Simulation summary

DFT (PBEsol) predicts that a hydrogen-for-nitrogen substitution in HfNbCN [P3m1] (1/9 substitution) has a lattice parameter a of 3.107 Å, a c lattice constant of 5.363 Å, an average of the 6 shortest interatomic distances from the doping site of 2.284 Å and a relative change in mean atomic volume of -0.050 %.

Measurements on PtSn (P63/mmc) find a = 4.111, c = 5.446 Å (niggliite) and a density of 13.18 g/cm³ (niggliite, nickeline group). DFT (PBEsol) gives NiAs-type PtSn a lattice parameter a of 4.117 Å, a c lattice constant of 5.444 Å, a density of 13.04 g cm⁻³, a mean NN distance of 2.731 Å and a minimum distance between any two atoms of 2.722 Å.

DFT (PBE) gives a lutetium-for-scandium substitution in C15 ScIr2 [Fd-3m] (1/8 substitution) a lattice parameter a of 7.419 Å, an average of the 16 shortest interatomic distances from the doping site of 3.129 Å and a relative change in mean atomic volume of 0.541 %.

DFT (PBEsol) gives a chlorine-for-oxygen substitution (site 5 of 6) in ordered Mg0.5Zn0.5O [P3m1] (1/18 substitution) a lattice parameter a of 3.316 Å, a c lattice constant of 15.61 Å, an average of the 4 shortest interatomic distances from the doping site of 2.459 Å and a relative change in mean atomic volume of 4.416 %.

DFT (PBE) predicts that a sulfur-for-nitrogen substitution (next to 6 Zr) in ZrTiVN3 [P-3m1] (5.56% S-doped) has a lattice parameter a of 3.108 Å, a c lattice constant of 15.06 Å, an average of the 6 shortest interatomic distances from the doping site of 2.487 Å and a relative change in mean atomic volume of 3.415 %.

DFT (PBEsol) predicts that HgZn4Se3Te2 [R3m] (remark: doubtful: the k-mesh, or the interpolation on it, may be too coarse) has a lattice parameter a of 4.213 Å, a c lattice constant of 50.82 Å, a density of 6.085 g cm⁻³, a mean NN distance of 2.506 Å and an average nearest-neighbor distance around Se (CN = 4) of 2.502 Å.

Experimentally, BaBiO3 (C2/m) has a = 6.182, b = 6.136, c = 8.663 Å (monoclinic distorted perovskite, ceramic, 300 K, X-ray powder diffraction, on the paper's own axes). DFT (PBEsol) predicts that monoclinic BaBiO3 [C2/m] has a lattice parameter a of 10.59 Å, a lattice parameter b of 6.126 Å, a c lattice constant of 6.187 Å and a lattice parameter β (conventional cell) of 125.3 deg.

DFT (PBEsol) predicts that Al substituting for Ge in GeSc2Te4 [I-4m2] (1 in 5) has a lattice parameter a of 5.812 Å, a c lattice constant of 11.52 Å, an average of the 6 shortest interatomic distances from the doping site of 2.848 Å and a relative change in mean atomic volume of -0.460 %.

DFT (PBEsol) predicts that NaGaS2 [I-42d] has a lattice parameter a of 6.354 Å, a c lattice constant of 9.024 Å, a density of 2.859 g cm⁻³, a mean NN distance of 2.413 Å and an average nearest-neighbor distance around Na (CN = 4) of 2.767 Å.

DFT (PBE) predicts that a germanium-for-aluminum substitution (4-fold site) in GaAlO3 [Cm] (16.7% Ge-doped) has a lattice parameter a of 12.29 Å, a lattice parameter b of 3.023 Å, a c lattice constant of 5.870 Å, an average of the 4 shortest interatomic distances from the doping site of 1.903 Å and a relative change in mean atomic volume of 2.398 %.

PBE+D3(BJ) predicts that ordered WS0.75Se1.25 [P3m1] has a lattice parameter a of 3.232 Å and a c lattice constant of 25.07 Å.

DFT (PBEsol) gives Cl substituting for S (next to 5 Pb and 1 Sn) in Pb5SnS3Se3 [P1] (1 in 6) a lattice parameter a of 4.278 Å, a lattice parameter b of 7.381 Å, a c lattice constant of 11.10 Å, an average of the 6 shortest interatomic distances from the doping site of 3.069 Å and a relative change in mean atomic volume of 1.306 %.

PBE+D3(BJ) predicts that a bismuth-for-tin substitution in CdI2-type SnSe2 (1/9 substitution) has a lattice parameter a of 3.860 Å, a c lattice constant of 5.997 Å, an average of the 6 shortest interatomic distances from the doping site of 2.851 Å and a relative change in mean atomic volume of 1.027 %.

DFT (PBE) predicts that SnSi5C6 [P3m1] has a lattice parameter a of 3.182 Å and a c lattice constant of 15.69 Å.

r2SCAN meta-GGA gives ThRhSi3 [I4mm] a lattice parameter a of 4.263 Å and a c lattice constant of 9.662 Å.

In experiments on Ta4N5 (I4/m), a = 6.84, c = 4.241 Å (tetragonal). DFT (PBEsol) gives Ta4N5 [I4/m] a lattice parameter a of 6.821 Å, a c lattice constant of 4.259 Å, a density of 13.30 g cm⁻³, a mean NN distance of 2.099 Å and a minimum distance between any two atoms of 2.068 Å.